HgTiTeO₆ [R3]; r²SCAN; net magnetic moment μ: 0.0 μB/atom
MgWO₄ [C2/m]; r²SCAN; volume per atom: 13 Å3/atom; vs expt.: MgWO4 (P2/c): volume = 11.00 Å³/atom (diffraction)
Ti2V2Mn3Co [R-3m], (11-20) surface; r²SCAN; electron work function: 4.4 eV
MnCu₃As₂(001) surface [P4mm], slab: large; the study of adsorption in BEEF-vdW (on RPBE's structures); σ_BEEF-vdW(ΔE_ads(H)): 0.15 eV; BEEF-vdW ensemble standard deviation of the CO adsorption energy: 0.25 eV; BEEF-vdW error estimate for the adsorption energy of H relative to that of CO: 0.14 eV
Li₂MnHfO₄ [P4₁22]; r2SCAN+U; enthalpy of formation: -2.8 eV per atom
ScHf₃C₄ [Pm3̄m]; r²SCAN; enthalpy of formation: -0.9 eV per atom
rocksalt BaO, point defect Cs_Ba; the study of a defect in DD-RSH-CAM (with r2SCAN's lattice and size correction); donor ionisation energy E_C − E_D calculated with DD-RSH-CAM: 3.61 eV; DD-RSH-CAM acceptor transition level of the defect relative to the valence band maximum: 1.45 eV; min(E_T − E_V, E_C − E_T) for the deepest defect level in DD-RSH-CAM: 1.45 eV
Ag6GeO4(SO4) [I41/amd], (101) surface; r²SCAN; surface formation energy: 0.5 J/m²